Crystal; Symmetry; Case; observed; Method; Remark; Result
ordered Ge0.2Si0.8; R-3m; -; Ge0.2Si0.8 (alloy, amorphous): optical gap = 1.62 eV (film, hydrogenated (a-Si1-xGex:H), glow discharge); LDA; -; "theoretical widest gap in the density of states around E_F 0.435 eV; theoretical occupied-unoccupied gap 0.435 eV"
MgGeBr6; R3; freestanding sheet, layer count 1; -; PBEsol+D3(BJ); doubtful; average electron effective mass 1.82 m_e
FeB-type LaSi; -; neutral missing Si atom, calculated in a cell of 32 atoms; -; PBEsol; -; largest host-atom relaxation distance 0.096 angstrom
In6Te3Se2S; P3m1; -; -; r2SCAN+D3(BJ); -; "a-axis length 4.153 angstrom; c-axis length 25.79 angstrom"
(010)-oriented PdNiGe2 surface; Pmc21; 12.0 Å thick film; -; r2SCAN; -; vacuum work function 4.3 eV
InAu2Bi; P-6m2; Ag dopant on an In site, 25% Ag doping; -; r2SCAN; -; electronic density of states near the Fermi level (within about 0.4 eV) 0.341 states/eV per atom
fluorite-type AuGa2; -; Hg dopant on a Ga site, on 1 of 16 sublattice sites; -; r2SCAN; -; "a-axis length 6.143 angstrom; ⟨d_NN⟩ (dopant site, 4-fold coordination) 2.776 angstrom; atomic volume change ΔΩ/Ω_0 2.079 %"
SnPtSe4; -; freestanding sheet; -; PBE; -; IP 5.5 eV
ordered Sn0.5Ge0.5; Pmma; neutral Sn on the Ge site, calculated in a cell of 32 atoms; -; PBE; -; electronic density of states near the Fermi level (within about 0.4 eV) 0.126 states/eV per atom
ordered LiIn0.5Al0.5Se2; I-4; Ga dopant on an Al site, on 1 of 4 sublattice sites; -; PET-OMat-S+D3(BJ) (machine-learned potential); -; substitution energy E_sub 0.7 eV
TiP; P63/mmc; -; a = 3.487 Å (room-temperature form, similar to NiAs), density = 4.27 g/cm³ (X-ray); PBEsol; -; "a-axis length 3.453 angstrom; c-axis length 11.61 angstrom; calculated density 4.369 g/cc; average distance from each atom to its closest neighbor 2.437 angstrom; min. internuclear distance 2.407 angstrom"
(110)-oriented AlSb surface; F-43m; 6.6 Å thick film; ionisation energy = 5.22 eV ((110) face); PBE; -; IP 4.9 eV
Ge4NF4Cl; Cm; freestanding sheet, 2L; -; rVV10; doubtful; electron affinity 2.5 eV
(100)-oriented TiPtGe2 surface; Pmn21; 7.4 Å thick film; -; PBE; -; vacuum work function 4.4 eV
Cu2AlGaSe4; I-4; neutral Cu-on-Al antisite, 40-atom cell, from the pure elements; -; MACE-MPA-0+D3(BJ) (machine-learned potential); -; formation enthalpy 1.9 eV
(001)-oriented Pb2P2S7 surface; C2; 7.3 Å thick film; -; PW91; doubtful: it includes the strain energy of another functional's geometry; surface energy σ 0.1 J/m^2
Sn2Si2CGe3; R3m; As dopant on a Ge site (site 1 of 3), on 1 of 12 sublattice sites; -; WC; -; electronic density of states near the Fermi level (within about 0.4 eV) 0.163 states/eV per atom
(11-20)-oriented TiIn surface; P-6m2; 7.7 Å thick film; -; PBEsol; doubtful: it includes the strain energy of another functional's geometry; surface energy σ 1.2 J/m^2
CoPd; Pmmn; (100) surface, 7.9 Å film; -; PBEsol; -; surface energy σ 2.1 J/m^2
SnGeSi4O12; C2; -; -; rigid-ion Morse (force field); -; V/N 14 A^3/atom
SnGeSi; P3m1; -; -; r2SCAN; doubtful; electronic density of states near the Fermi level (within about 0.2 eV) 0.021 states/eV per atom
Re; P63/mmc; (0001) surface, 4.5 Å film; -; PBE; -; "average distance from each atom to its closest neighbor 2.595 angstrom; vertical distance between the film's topmost and bottommost nuclei 2.042 angstrom; min. internuclear distance 2.595 angstrom"
NaCuAs; P63/mmc; neutral missing Cu atom, 24-atom supercell, elemental reference states; -; r2SCAN; doubtful; formation enthalpy 1.0 eV
HgZn3S4; Pm; neutral Zn vacancy (site 3 of 3), under +2% of biaxial strain in the (010) plane ({11-20} on the underlying hexagonal axes), 32-atom cell, from the pure elements; -; r2SCAN+D4; -; formation enthalpy 4.3 eV